Computed values

* Zr₂C in P4₂/mnm: HSE06 hybrid DFT calculated VBM–CBM gap 0.00 eV
* ZnHgSeTe in P3m1, +3% biaxial strain in the (001) plane: r2SCAN meta-GGA (001) out-of-plane strain -1.917 %
* Y₂Ir₃Zn in R3̄m: r2SCAN meta-GGA unit cell dimension a 5.497 angstrom, unit cell dimension c 12.19 angstrom, calculated density 12.81 g/cm³, ⟨dNN⟩ 2.710 angstrom
* CdIn₂S₂Se₂ in C2: PET-OMAD-S (machine-learned potential) formation energy per atom -0.56 eV/atom
* NbMoSe₃Te in P3m1, -3% biaxial strain in (0001), no Poisson relaxation: r²SCAN+D3(BJ) ⟨dNN⟩ 2.573 angstrom, shortest Mo nearest-neighbour distance 2.516 angstrom, longest Mo bond length in the first coordination shell 2.697 angstrom
* Sn₃Si₅ in R3m, external pressure of 2 GPa: BLYP volume 26.6 Å3/atom
* NbAl in Fd3̄m, at the lattice parameters of WAl: r2SCAN meta-GGA ⟨dNN⟩ 2.693 angstrom, average Nb-site bond length (8 nearest neighbors) 2.693 angstrom
* Gd₃Pd₂Rh₄In₃ in Imm2: rev-vdW-DF2+U+SOC density of states within about 0.4 eV of the Fermi energy 0.556 states/eV per atom, max. atomic spin moment ms 6.874 Bohr magnetons, maximum absolute site-resolved orbital moment m_orb 0.008 Bohr magnetons
* AgMg₂GaTe₄ in I4̄2m: DFT (PBEsol) volume 31.6 Å3/atom
* InGaB₂N₄ in Amm2, under uniaxial strain of +2.4% in the [010] direction: DFT (PBEsol) calculated VBM–CBM gap 1.72 eV
* MgCdZn2Se4 in Amm2: DFT (PBEsol) hole effective mass (harmonic mean over directions) 0.254 m₀, G_VRH 20.34 GPa, VRH Young's modulus 54.50 GPa, Poisson's ratio from the Hill-averaged bulk and shear moduli 0.339, vL (polycrystal) 4.128 km s⁻¹
* Zn₂TiSnO₆ in R3, at the lattice parameters of Zn₂HfSnO₆: r2SCAN meta-GGA (remark: without LO-TO splitting) top zone-centre optical mode 640 cm-1
* Mg₂GeSe₄ in Fd3̄m, external pressure of 1.5 GPa: PBEsol+U volume 22.3 Å3/atom
* CaYAgSSe₂ in Cmcm: DFT-LDA (remark: doubtful: it includes the strain energy of another functional's geometry) formation energy per atom -1.56 eV/atom
* HfVGe₂ in Imm2: HSE06 hybrid DFT (remark: doubtful: it relaxed to a cell whose proportions differ from the given one's by over 8%) density of states within about 0.2 eV of the Fermi energy 0.538 states/eV per atom, Fermi velocity averaged over the Fermi surface 3.004 10⁵ m/s
* V₂W₃C₂N₃ in P6̄m2: DFT-LDA volume 9.5 Å3/atom
* SrZn2P in I-4m2: SCAN+rVV10 (remark: doubtful: it includes the strain energy of another functional's geometry) formation energy per atom -0.47 eV/atom
* Cs₂HfCl₄Br₂ in I4/mmm: DFT (PBEsol) (remark: doubtful) hole effective mass (harmonic mean over directions) 1.421 m₀
* GdNi₄In in F4̄3m: DFT (PBEsol) total magnetic moment per atom 1.16 μB/atom; vs measured: saturation moment per atom 1.15 μB (powder, 2 K, SQUID magnetometry)
* Mg₃Y₆Al₂In in Immm: DFT (PBEsol) density of states within about 0.4 eV of the Fermi energy 0.630 states/eV per atom, G_VRH 35.82 GPa, VRH Young's modulus 89.04 GPa, highest zone-center phonon frequency of the computed cell 253.2 cm-1, enthalpy of mixing ΔH_mix from the Fm3̄m end members MgY₂Al and MgY₂In -1.230 meV per atom, Poisson's ratio from the Hill-averaged bulk and shear moduli 0.243
* AlIn2GaTe2SeS in Cm: HSE06+D3(BJ) volume 28.7 Å3/atom
* Sn₂GeSi in C2, [100] axis strained by +2.4%, remaining dimensions unchanged: DFT (PBEsol) (remark: without LO-TO splitting) top zone-centre optical mode 411 cm-1
* Ba2CuSeO6 in Fm-3m: DFT (PBEsol) (remark: without LO-TO splitting) top zone-centre optical mode 516 cm-1
* MnGa₄ in Im3̄m, ε_biax = +1% in the (001) plane: r²SCAN+rVV10 total magnetic moment per atom 0.00 μB/atom